Calculated properties

[DFT (r2SCAN)] Ca₂AlTiO₆ [C2/m, #12]: average volume per atom = 10.8 Å^3/atom
[DFT (r2SCAN)] CaScPd₂As₂ [P6₃/mmc, #194]: average volume per atom = 19.1 Å^3/atom
[r2SCAN+rVV10] CsCdCmTe₃ [Cmcm, #63]: average volume per atom = 37.7 Å^3/atom
[DFT (r2SCAN)] MgHf₂FeIr₂Al₂ [P-4m2, #115]: average volume per atom = 15.7 Å^3/atom
[DFT (r2SCAN)] Y₈NSe₃S₃ [R-3m, #166]: average volume per atom = 23.0 Å^3/atom
[DFT (r2SCAN)] VFe [Pm-3m]: average volume per atom = 12.7 Å^3/atom; vs expt.: volume 12.32 Å³/atom (diffraction)
[DFT (r2SCAN)] silver tellurate [C2/c, #15]: average volume per atom = 13.7 Å^3/atom
[r2SCAN+U] Ba₃CaCo₂O₈ [P-3m1, #164]: average volume per atom = 16.2 Å^3/atom
[DFT (r2SCAN)] Ni₇Si₈ [P2/m, #10]: average volume per atom = 12.2 Å^3/atom
[DFT (r2SCAN)] Ba₂CoAgN [P4/mmm, #123]: average volume per atom = 24.2 Å^3/atom
[DFT (r2SCAN)] NiPd4AlP [P4/mmm]: average volume per atom = 14.0 Å^3/atom
[DFT (r2SCAN)] Hf₃Ir₂Sn₃ [P-62m, #189]: average volume per atom = 19.8 Å^3/atom
[DFT (r2SCAN)] SrPtGe₂Si [I4mm, #107]: average volume per atom = 19.8 Å^3/atom
[DFT (r2SCAN)] Pd₂In [Pnma, #62]: average volume per atom = 16.5 Å^3/atom
[r2SCAN+rVV10] Al₂Te₅ [I4/m, #87]: average volume per atom = 31.8 Å^3/atom
[r2SCAN+rVV10] C₁₃H₁₉ClO₃ [P2₁, #4]: average volume per atom = 8.4 Å^3/atom
[DFT (r2SCAN)] U₃Ru₄Al₁₂ [P6₃/mmc, #194]: average volume per atom = 16.7 Å^3/atom
[DFT (r2SCAN)] Ti₂RuIn [P4/mmm, #123]: average volume per atom = 16.9 Å^3/atom
[r2SCAN+U] Gd2W2O7 [I41/a]: average volume per atom = 12.8 Å^3/atom
[DFT (r2SCAN)] LaAgSi₂ [P2₁/m, #11]: average volume per atom = 20.9 Å^3/atom
[r2SCAN+rVV10] KLiPaSe₃ [Cmcm, #63]: average volume per atom = 27.4 Å^3/atom
[DFT (r2SCAN)] TaCoAl₂ [P4/mmm, #123]: average volume per atom = 13.9 Å^3/atom
[r2SCAN+rVV10] Cs4Ca3PuCl12 [Im-3m]: average volume per atom = 31.9 Å^3/atom
[r2SCAN+rVV10] C₁₀H₁₇NO₃S [P-1, #2]: average volume per atom = 8.3 Å^3/atom
[r2SCAN+rVV10] BiSb₂ [P-3m1, #164]: average volume per atom = 32.4 Å^3/atom
[DFT (r2SCAN)] Zr₃Au₂Al₇ [R-3m, #166]: average volume per atom = 17.4 Å^3/atom
[DFT (r2SCAN)] MgNiSn₂ [Cmcm, #63]: average volume per atom = 19.7 Å^3/atom
[r2SCAN+rVV10] Rb₂TlTeS [P2₁/m, #11]: average volume per atom = 35.8 Å^3/atom
[r2SCAN+rVV10] TlAgTe₃ [C2/c, #15]: average volume per atom = 31.9 Å^3/atom
[DFT (r2SCAN)] dihafnium silicide [Pnma, #62]: average volume per atom = 18.5 Å^3/atom
[r2SCAN+rVV10] La₆CTe₅ [C2/m, #12]: average volume per atom = 31.6 Å^3/atom
[DFT (r2SCAN)] K5AmO6 [C2/m]: average volume per atom = 17.8 Å^3/atom